First-principles data

- ZrSSe (P3m1): HSE06+D3 cell parameter a 3.717 Å, lattice parameter c 6.170 Å, mass density 4.549 g/cm³, nearest-neighbor distance averaged over all atoms 2.598 Å, d_min(Zr–any atom) 2.554 Å
- scandium vanadium oxide ScVO4 (Cmcm): PET-OMAD-S (machine-learned potential) (remark: without LO-TO splitting) highest-frequency Γ mode without LO–TO splitting 921 cm⁻¹; vs experiment: ScVO4 (I41/a): highest zone-centre phonon 826.1 cm⁻¹ (powder, Raman)
- barium zirconium fluoride BaZrF6 (Cmme), under biaxial strain of +3% in the (001) plane: mBEEF atomic volume 15.7 A^3/atom; vs experiment: unstrained BaZrF6 (Cmme): volume 15.02 Å³/atom (293 K, diffraction)
- silver rhodium sulfide AgRhS2 (R-3m): SevenNet-l3i5 (machine-learned potential) polycrystalline shear modulus in the Voigt-Reuss-Hill approximation 11.21 GPa, Hill Young's modulus E_H 32.11 GPa, C11 93.46 GPa, C12 54.49 GPa, C13 68.63 GPa, C33 191.3 GPa
- Ba2Bi2O2Te3 (C2/m): HSE12s atomic volume 30.6 A^3/atom
- L12 TiAl3 (Pm-3m), under biaxial strain of +0.5% in the (001) plane: r2SCAN meta-GGA mass density 3.432 g/cm³, nearest-neighbor distance averaged over all atoms 2.800 Å, minimum first-shell distance around Al 2.800 Å, maximum distance from Al to its first-shell neighbors 2.811 Å, strain component in the direction normal to (001) -0.305 %; vs experiment: unstrained TiAl3 (I4/mmm): density 3.36 g/cm³
- hafnium molybdenum tin sulfide HfMoSn2S8 (C2/m), P = 0.5 GPa: DFT (PBEsol) electronic density of states near the Fermi level (within about 0.4 eV) 0.447 states/eV per atom
- Rb2CaCdF6 (Fm-3m): r2SCAN meta-GGA atomic volume 17.4 A^3/atom
- Sc-Zr-Rh-Cu compound ScZrRhCu (F-43m): PET-OMAD-S (machine-learned potential) formation energy from the elements -0.55 eV/atom
- Pb2Cd2S3Te (Cm), -0.8% uniaxial strain along [010]: DFT-LDA (remark: doubtful: it relaxed to a cell whose proportions differ from the given one's by over 8%) calculated minimum direct band gap 0.657 eV
- Mn-Ni-Pt compound Mn2NiPt9 (P-3m1), under biaxial strain of +2.4% in the (0001) plane: r2SCAN meta-GGA magnetic moment 0.91 μ_B/atom
- HfO2 (Pca21): LAK calculated minimum direct band gap 5.305 eV; vs experiment: HfO2 (monoclinic, P21/c): smallest direct gap 5.61 eV (powder, 300 K, diffuse reflectance)